Compound	Space group	System	Functional	Result
InTa2Se4	Imm2	pH: 7	a Pourbaix diagram (r2SCAN, with tabulated energies of ions and oxides)	Pourbaix decomposition energy at pH 7 and 1.23 V 4.59 eV per atom; fraction of non-O, non-H atoms dissolved or released as gas at pH 7 and 1.23 V 57 %; V(O-containing solid products)/V(parent) at pH 7, E = 1.23 V 0.7
Hf3Sn	P63/mmc	-	Meep, on r2SCAN	wire-grid PER at 365 nm 28.9 dB; transmission of the wire grid at 365 nm 65 %
Cd3Ru2O9	P-1	-	an independent-particle absorption spectrum (r2SCAN, shifted to HSE06's gap)	theoretical energy of the absorption threshold above the fundamental gap 0.02 eV; refractive-index anisotropy at 589 nm 1.524; index of refraction at 589 nm 2.23
NaPt2Se3	P6_3mc	-	r²SCAN	bulk modulus B0 37 GPa
Si2Se	Cmcm	temperature: 300, mass of: Se, mass: 28.0	Boltzmann equation in r2SCAN+rVV10, with Se's mass set to 28	r²SCAN BTE mode-averaged phonon linewidth normalized by frequency at 300 K with mass substitution on one element 0.56 %; relative coherence contribution to the lattice thermal conductivity at 300 K (BTE, r2SCAN, one element's mass changed) 0.29 %; 4-phonon to total scattering rate ratio τ_4ph⁻¹/τ_tot⁻¹ for heat-carrying modes with one element's mass rescaled (phonon BTE, r2SCAN, 300 K) 14.4 %; mean free path Λ50 at which the normalized cumulative κ_lat reaches 0.5 (r²SCAN BTE, one element's mass modified, T = 300 K) 75.0 nm
Cu2NiTeO6	I2_12_12_1	temperature: 300, grain: 20	Boltzmann equation in PET-OMat, on a structure that the potential relaxed and DFT didn't	phonon ⟨Γ/ω⟩ at 300 K (MLIP, BTE) 7.04 %; off-diagonal fraction κOD/κL at 300 K (phonon Boltzmann transport, MLFF) 47.21 %; fraction of the scattering of heat-carrying phonons arising from four-phonon (4ph) processes at 300 K in a Boltzmann transport calculation with a machine learning interatomic potential (MLIP) 13.4 %; κ-weighted median phonon MFP (MLIP, BTE, 300 K) 22.0 nm
Hf2CO	R-3m	(0001) facet	r²SCAN	surface energy 1.10 J m⁻²
TiPd2Al3	P4/mmm	-	r²SCAN	mean imaginary relative permittivity ε″ due to interband transitions in the 800–2500 nm range 37.9; average 700–1350 nm optical absorption per particle volume for a small spherical nanoparticle in water 4.7 μm² per μm³; average 400–700 nm optical absorption per particle volume for a small spherical nanoparticle in water 19.5 μm² per μm³
HgPd2Te3	P-3m1	-	GGA-PBEsol	formation energy from the elements -0.33 eV per atom
NiAuBi2	P-3m1	-	the Boltzmann equation for a metal (r2SCAN, scaled by Ziman's formula, with PBEsol's spin-orbit correction)	Ziman resistivity ρe-ph at T = 77 K (r²SCAN plus SOC correction, if any) 4.45 uOhm cm
Cd2SnSiAs4	I-4	-	G0W0@r2SCAN, with spin-orbit coupling where it matters, at 300 K	n-type DOS effective mass md* at the G₀W₀ level 0.05 m_e
Y2O2Te	I4/mmm	-	r2SCAN with independent particles and HSE06's gap, at 589 nm	birefringence at 589 nm (if below the direct band gap) 0.344; index of refraction at λ = 589 nm (if hν is below the direct bandgap) 2.68